r2SCAN+D4, from the optical spectrum run on HfTe (P4/nmm), wavelength: 633, thickness: 10 finished: intraband plasma frequency = 2.60 eV
GGA-PBEsol run on cubic SrHg2Tl intermetallic (No. 225) finished: theoretical band gap = 0.00 eV
r2SCAN, from the optical spectrum run on hexagonal lithium barium germanide (LiBa2Ge3) (No. 191) finished: intraband plasma frequency = 1.82 eV
r²SCAN run on monoclinic Sr3O(O2)2 (No. 12) finished: formation energy per atom = -2.29 eV/atom
r2SCAN+rVV10 run on Cs2VOF5 (Imm2) finished: volumetric mass density = 3.30 g/cm³, formation energy with respect to competing phases = 72 meV atom⁻¹, cohesive energy per atom = 4.58 eV/atom
r2SCAN, from the Fermi surface run on hexagonal yttrium nickel germanide (YNi3Ge2) (No. 191) finished: ⟨ω_p⟩ = 4.59 eV
HSE06+D3 run on Cd(NH3)I (C2/m) finished: magnetic moment = 0.00 μB per atom
a learned potential, which relaxed it where DFT didn't run on tetragonal calcium yttrium phosphide (CaY4P4) (No. 139) finished: MLIP-relaxed volume = 24.77 Å³/atom, formation energy of the structure optimised solely with a machine-learnt potential = -1.600 eV/atom, energy above hull (E_hull) from relaxation with only a machine learning interatomic potential = 42 meV atom⁻¹
r²SCAN run on LiMgAuSb (F-43m) finished: volumetric mass density = 7.37 g/cm³, formation energy with respect to competing phases = 329 meV atom⁻¹, DOS at the Fermi level = 0.60 per eV per atom
optB86b-vdW run on rhombohedral indium borate (No. 155) finished: volume per atom = 10.9 Å³/atom [expt.: InBO3 (R-3c): volume 10.36 Å³/atom (296 K, diffraction)]
r2SCAN+rVV10 run on tetragonal Hg2GeTe4 (No. 82) finished: static dielectric constant = 19.0
an independent-particle absorption spectrum (PBE, shifted to HSE06's gap) run on Sr2NbN3 (Cmc21), gap: HSE06, wavelength: 589, thickness: 500 finished: theoretical optical absorption edge minus bandgap = 0.30 eV, polarization anisotropy of the absorption onset = 0.14 eV, absorption coefficient at 589 nm = 0.00 per μm, photovoltaic efficiency limit for an absorber thickness of 500 nm = 0.7 %, Abbe number = 14.6
rev-vdW-DF2 run on tetragonal strontium platinum nitride (SrPtN) (No. 131) finished: volumetric mass density = 8.78 g/cm³, formation energy with respect to competing phases = -18 meV atom⁻¹, DOS at the Fermi level = 0.31 per eV per atom
r²SCAN run on monoclinic Cs2AgGeCl5 (No. 12) finished: formation energy per atom = -1.49 eV/atom
r2SCAN+rVV10 run on Nb2O3I2Br2 (C2) finished: magnetic moment = 0.00 μB per atom
r²SCAN run on ZnIn2Se4 (I-4) finished: formation energy per atom = -0.76 eV/atom